Computed values

| Compound | Space group | Case | Method | Result | expt. |
|---|---|---|---|---|---|
| MgZr3 | I4/mmm | +1.5% biaxial (001) strain at constant perpendicular cell length | EAM (force field) | min. optical phonon freq. at Γ (imag. as negative) 125.4 cm^-1 | - |
| Ba2CaS4Sr | P2/m | - | r2SCAN | min. optical phonon freq. at Γ (imag. as negative) 69.82 cm^-1; directionally averaged lattice thermal conductivity κ_L at 300 K 4.202 W/m·K; κ_l,avg (300 K, no isotope scattering) 4.222 W/m·K | - |
| anti-ReO3 copper nitride | - | - | MACE-MPA-0 (machine-learned potential) | min. optical phonon freq. at Γ (imag. as negative) 88.75 cm^-1 | - |
| Cu2In2Sb | P-3m1 | - | HSE06 | min. optical phonon freq. at Γ (imag. as negative) 71.82 cm^-1 | - |
| NiAs-type MgTe | P63/mmc | +1.5% biaxial strain in the (0001) plane, other dimensions held | r²SCAN+D3(BJ)-ATM | min. optical phonon freq. at Γ (imag. as negative) 91.91 cm^-1; ⟨ε_∞⟩ 7.599; long-wavelength index of refraction (isotropic average) 2.757; signed birefringence (n_ε − n_ω) 0.001 | - |
| CdHg2Te4Zn | P-4m2 | (110) biaxial strain, ε = +1% | r2SCAN | min. optical phonon freq. at Γ (imag. as negative) 22.28 cm^-1 | - |
| HgI6Mg2 | C2/m | - | r²SCAN+rVV10 | min. optical phonon freq. at Γ (imag. as negative) 27.33 cm^-1 | - |
| AgCaSe3Y | Cmcm | - | PET-MAD-S 1.6+D3(BJ) (machine-learned potential) | min. optical phonon freq. at Γ (imag. as negative) 44.07 cm^-1 | - |
| BrCd2ClF4K2 | I4mm | - | SevenNet-0 (machine-learned potential) | min. optical phonon freq. at Γ (imag. as negative) 48.71 cm^-1 | - |
| TiFeIrZn | F-43m | - | PBEsol | min. optical phonon freq. at Γ (imag. as negative) 178.6 cm^-1 | - |
| copper(I) telluride | P63/mmc | - | r2SCAN | min. optical phonon freq. at Γ (imag. as negative) -32.11 cm^-1 | - |
| 2H-gallium(II) sulfide | - | +2.4% shear deformation between [1-100] and [0001] | PET-MAD-S 1.6+D3(BJ) (machine-learned potential) | min. optical phonon freq. at Γ (imag. as negative) 16.95 cm^-1 | - |
| rhombohedral Ba2BiO6Sb | - | at the lattice parameters of Sr2BiSbO6 | r2SCAN | min. optical phonon freq. at Γ (imag. as negative) 59.24 cm^-1 | - |
| nickel orthosilicate spinel | - | - | PBEsol | min. optical phonon freq. at Γ (imag. as negative) 162.8 cm^-1 | - |
| Sn3SeTe2 | P-3m1 | on the lattice of Ge3SeTe2 | LDA | min. optical phonon freq. at Γ (imag. as negative) 85.35 cm^-1 | - |
| rock-salt lead sulfide | - | +3% axial strain along [110] at fixed cross-section | LDA | min. optical phonon freq. at Γ (imag. as negative) 49.96 cm^-1 | - |
| AlGa4InSb6 | P3m1 | -1.5% uniaxial deformation along [11-20] | SOGGA | min. optical phonon freq. at Γ (imag. as negative) 24.56 cm^-1 | - |
| distrontium cuprate | Immm | (010) biaxial strain, ε = -2% | PBEsol | min. optical phonon freq. at Γ (imag. as negative) 123.7 cm^-1 | - |
| AlCu6Mg | Fm-3m | at the lattice parameters of Pt6MgAl | PET-OMat-S (machine-learned potential) | min. optical phonon freq. at Γ (imag. as negative) 66.94 cm^-1 | - |
| AlHfPtRh | I-4m2 | - | PBEsol | min. optical phonon freq. at Γ (imag. as negative) 109.5 cm^-1 | - |
| Pb4STe3 | C2/m | +1.5% uniaxial deformation along [010] | PBEsol | min. optical phonon freq. at Γ (imag. as negative) 24.43 cm^-1 | - |
| NaInSnF6 | P312 | +1% biaxial strain in the (0001) plane | r2SCAN | min. optical phonon freq. at Γ (imag. as negative) 47.34 cm^-1 | - |
| BaCdAsH | P4/nmm | - | HSE06 | min. optical phonon freq. at Γ (imag. as negative) 58.54 cm^-1 | - |
| RhNi2Mg3 | P4/mmm | - | MACE-MPA-0 (machine-learned potential) | min. optical phonon freq. at Γ (imag. as negative) 104.4 cm^-1 | - |
| GeTi | Cmcm | at the lattice parameters of ZrGe | PBEsol | min. optical phonon freq. at Γ (imag. as negative) 84.07 cm^-1 | - |
| As4O3Rh4S | Cm | - | MACE-MPA-0 (machine-learned potential) | min. optical phonon freq. at Γ (imag. as negative) 76.21 cm^-1 | - |
| Li4SSe | P4/mmm | - | PBEsol | min. optical phonon freq. at Γ (imag. as negative) 153.1 cm^-1; ⟨ε_∞⟩ 4.202; long-wavelength index of refraction (isotropic average) 2.050; signed birefringence (n_ε − n_ω) 0.001 | - |
| ε-InSe | P-6m2 | - | r²SCAN+D3(BJ) | min. optical phonon freq. at Γ (imag. as negative) 17.30 cm^-1; directionally averaged lattice thermal conductivity κ_L at 300 K 7.874 W/m·K; lattice thermal conductivity κ_⊥ (normal to c) at 300 K 11.22 W/m·K; c-axis phonon thermal conductivity κ_ph at T = 300 K 1.183 W/m·K; κ_l,avg (300 K, no isotope scattering) 8.040 W/m·K | InSe (R3m): thermal conductivity = 0.76 W/(m K) (along c, 295 K, time-domain thermoreflectance); InSe (γ, R3m): thermal conductivity = 0.76 W/(m K) (along c), thermal conductivity = 10.42 W/(m K) (in the basal plane) |
| AuZn2Ga | P4/mmm | - | HISS | min. optical phonon freq. at Γ (imag. as negative) 71.41 cm^-1 | - |
| Al4AsN2P | P3m1 | at the lattice parameters of Ga4N2PAs | r2SCAN | min. optical phonon freq. at Γ (imag. as negative) 74.63 cm^-1 | - |
| Cd4S2SeTe | R3m | - | PET-MAD-S 1.6 (machine-learned potential) | min. optical phonon freq. at Γ (imag. as negative) 29.08 cm^-1 | - |
| CsHgBiF6 | P3 | - | SevenNet-l3i5 (machine-learned potential) | min. optical phonon freq. at Γ (imag. as negative) 34.65 cm^-1 | - |